* Ni3Pd, (111) surface slab, ~8 Å thick, outermost Ni replaced by Co: DFT (PBEsol) near-Fermi-level density of states (DOS, window half-width ≈ 0.2 eV) 1.302 states/eV per atom, spin polarization ratio near the Fermi energy -78.11 %, maximum local spin moment 1.941 μ_B
* Hf2W2C3 in R-3m, neutral Hf vacancy, 28-atom cell, from the pure elements: r2SCAN meta-GGA (remark: doubtful: it includes the strain energy of another functional's geometry) formation energy E_f 3.0 eV
* Ba4F4ICl3 in I4mm: DFT (PBE) CBM effective mass 0.61 mₑ
* ordered ZnS0.5Se0.5 in P6_3mc, (10-10) surface plane, slab thickness = 3.4 Å: DFT (PBE) mean nearest-neighbour distance 2.295 angstrom, slab thickness between the outermost nuclei 2.942 angstrom, minimum atomic pair distance r_min 2.258 angstrom
* ordered AlAs0.5P0.5 in P4/mmm: PBE+D3(BJ) V/N 17 A^3/atom
* Ag2CO3 in P21/m: PBE+D3 (remark: doubtful: it includes the strain energy of another functional's geometry) formation enthalpy -0.7 eV atom⁻¹ [experiment: formation enthalpy = -506 kJ/mol (298 K)]
* GeIn2Te4, point defect Vac_{Ge}^× in a sheet, 28 atoms per supercell: r2SCAN meta-GGA thickness between the outermost atoms 10.33 angstrom, mean outward relaxation of the nearest neighbours around the defect -0.024 angstrom, maximum displacement of a host atom from its unrelaxed position 0.313 angstrom
* C15 HfNi2: RPBE near-Fermi-level density of states (DOS, window half-width ≈ 0.4 eV) 0.766 states/eV per atom
* Zr4Ti4N5 in P-4m2, vanadium atom occupying a Ti lattice site (site 1 of 2), 1/8 substitution: r2SCAN meta-GGA near-Fermi-level density of states (DOS, window half-width ≈ 0.4 eV) 0.511 states/eV per atom, spin polarization ratio near the Fermi energy -0.57 %, net spin magnetic moment per cell 1.019 μ_B, maximum local spin moment 1.943 μ_B
* MnSnSbAsO8 in Cm: DFT (PBE) (remark: doubtful) near-Fermi-level density of states (DOS, window half-width ≈ 0.4 eV) 0.107 states/eV per atom, spin polarization ratio near the Fermi energy 53.47 %
* orthorhombic SiS2 in Ibam, point defect Sn_{Si}, 1/16 substitution: PET-OMat-S+D3(BJ) (machine-learned potential) ΔE_sub 1.4 eV
* Ti4Al2CN in P-3m1, (10-10) surface plane, slab thickness = 5.2 Å: DFT (PBEsol) workfunction 4.3 eV
* CrFeTe2 in P-3m1, (10-10) surface plane, slab thickness = 10.4 Å: DFT (PBEsol) surface formation energy 0.8 J m-2
* MoReS4 in Cm: PBE+D3(BJ) V/N 17 A^3/atom
* Au in Im-3m: SCAN V/N 17 A^3/atom [experiment: Au (Fm-3m): volume = 16.96 Å³/atom (diffraction)]
* alpha-NaVO3 in C2/c, (001) surface, 5.5 Å film: DFT (PBEsol) EA 4.1 eV